(110)-oriented tetragonal Cu1 Ru2 Ti1 surface [P4/mmm, No. 123], 8.7 Å thick film by DFT-LDA (remark: doubtful: it includes the strain energy of another functional's geometry) => surface energy per unit area 2.34 J/m²
tetradymite-type Bi2Se2Te, two-dimensional crystal, 2-layer by PBE+D3(BJ) => mean nearest-neighbour distance 2.943 Å, thickness d from the bottommost to the topmost atom 16.98 Å, mean interlayer distance 9.692 Å
TiNbCo4 [F-43m], Sn substituting for Nb, 1 in 4 by DFT (PBEsol) (remark: doubtful) => cell spin magnetic moment 4.777 μ_B
(001)-oriented Mg1 O1 surface, 6.3 Å thick film by PW91 => electron affinity 1.83 eV [experiment: Mg1 O1 (Fm-3m): electron affinity = 1 eV]
(111)-oriented Ge surface, H-capped slab of thickness 10.0 Å by DFT (PBE) => E_surf with the bulk solid and H2 molecules as reference states 0.293 J/m²
(11-20)-oriented rhombohedral Ag2 In1 surface [R3m, No. 160], 7.6 Å thick film by r2SCAN meta-GGA => work function φ 4.13 eV
cubic Al1 Ge1 Li1 [F-43m, No. 216] by r2SCAN meta-GGA => density of states N(E) averaged over approximately E_F ± 0.4 eV 0.021 states/eV per atom
2H β-GaSe, two-dimensional crystal, 3-layer by MACE-MPA-0+D3(BJ) (machine-learned potential) => cleaving energy 0.34 J/m²
Te1 Zn1 by r2SCAN meta-GGA => lattice parameter along the a axis 6.114 Å [experiment: a = 6.104 Å (zincblende, 298 K)]
In2TeSe [R3m], sheet, 2 layers by r2SCAN+D4 (remark: doubtful) => electron affinity 4.13 eV
TiAl [P4/nmm], (100) surface, 5.6 Å film by PET-OMat-S (machine-learned potential) => surface energy per unit area 1.42 J/m²
Ba2Si [Fm-3m], (111) surface, 4.6 Å film by DFT (PBEsol) => electron affinity 1.98 eV
S2 Sc2 Se1, two-dimensional crystal by HSE06 hybrid DFT => calculated VBM–CBM gap 2.22 eV
tetragonal rutile SnO2 by DFT-LDA => calculated VBM–CBM gap 0.85 eV [experiment: band gap = 3.6 eV (bulk)]
Cd2P3I [C2/c], (001) surface, 11.1 Å film by SCAN => electron affinity 4.98 eV
trigonal Ba1 O9 Sn3 Sr2 [P-3m1, No. 164] by r2SCAN meta-GGA (remark: doubtful) => hole effective mass m_h* harmonically averaged over directions 1.030 mₑ
hexagonal Ge3 N8 Si3 [P-6, No. 174], point defect O(N) (next to 3 Ge), 1 out of 16 by DFT (PBE) (remark: doubtful) => cell spin magnetic moment 0.487 μ_B, largest local magnetic moment (spin contribution) 0.049 μ_B
β-Sn [I41/amd], Al substituting for Sn, 6.25% Al by DFT (PBE) => lattice parameter along the a axis 5.889 Å, cell length c 3.206 Å, average bond length at the dopant site (6 nearest neighbors) 2.967 Å, change in cell volume per atom -2.093 %
B2 NiAl [Pm-3m], (110) surface, 4.0 Å film by WC (remark: doubtful: it includes the strain energy of another functional's geometry) => surface energy per unit area 1.83 J/m²
(100)-oriented orthorhombic Co2 Ni1 Si6 surface [Immm, No. 71], 7.5 Å thick film by WC (remark: doubtful: it includes the strain energy of another functional's geometry) => surface energy per unit area 1.90 J/m²
(001)-oriented monoclinic Co2 Ge1 Si1 surface [P21, No. 4], 9.1 Å thick film by DFT (PBEsol) => work function φ 4.59 eV
rhombohedral C1 N1 Nb1 Ta1 [R3m, No. 160] by DFT (PBE) => lattice parameter along the a axis 3.153 Å, cell length c 15.51 Å, crystal density 11.19 g/cm3, mean nearest-neighbour distance 2.194 Å, minimum distance between any two atoms 2.167 Å
Cu, (110) slab, film thickness ~10 Å by DFT (PBEsol) (remark: doubtful) => density of states N(E) averaged over approximately E_F ± 0.2 eV 0.312 states/eV per atom
NaBiS2 [R-3m] by DFT (PBE) => calculated direct band gap 1.619 eV [experiment: NaBiS2 (alloy, Fm-3m): band gap = 1.4 eV (nanostructure, optical absorption)]